Pt2Mo-type VNi2 (Immm), -0.8% biaxial strain in the (010) plane
functional: MACE-MPA-0 (machine-learned potential)
lowest zone-centre optic mode frequency (negative when imaginary): 147.4 cm⁻¹

AgCu₃Nb₆ (Amm2), (010) plane strained biaxially by -1.5%
functional: PBEsol
remark: without LO-TO splitting
top zone-centre optical mode: 260 cm⁻¹

Au₃Cr (Pm3̄m)
functional: PBEsol
atomic volume: 17 Å³/atom

HfNb5Pd2 (Immm), -1% biaxial strain in the (100) plane
functional: PBEsol
average DOS within approximately ±0.2 eV of the Fermi level: 0.993 states/eV per atom
E_strain: 1.241 meV per atom
direction-averaged in-plane stress σip (positive for tension): -1.343 GPa

Sn₄HfS₆Se₄ (P3m1), (0001) plane strained biaxially by +1.5%
functional: PET-OMat-S+D3(BJ) (machine-learned potential)
E_strain: 4.376 meV per atom
direction-averaged in-plane stress σip (positive for tension): 1.906 GPa

dhcp palladium
functional: MEAM (force field)
atomic volume: 15 Å³/atom
experimental value: Pd (Fm-3m): volume 14.71 Å³/atom (diffraction)

ordered Sc₀.₇₅Al₀.₂₅N (C2/m), (001) plane strained biaxially by -0.75%
functional: PET-MAD-S 1.6 (machine-learned potential)
E_strain: 1.801 meV per atom
direction-averaged in-plane stress σip (positive for tension): -3.704 GPa

Mg₅S₃SeTe (Imm2)
functional: r2SCAN
average electron effective mass: 0.29 m_0

Cu₄Ni₂PtRh (Fmm2)
functional: HSE06
computed band gap: 0.0 eV

Zr4S5Se3 (Pm)
functional: HSE06
computed minimum direct band gap: 1.347 eV

ZnTiF6 (R-3)
functional: PBEsol
remark: doubtful: two programs disagree under PBEsol
atomic volume: 14 Å³/atom

Nb₂TiBaO₈ (P3̄m1), under uniaxial strain of +1.5% in the [112̄0] direction
functional: PBEsol
E_strain: 0.970 meV per atom
uniaxial stress (+ tensile, − compressive): 1.266 GPa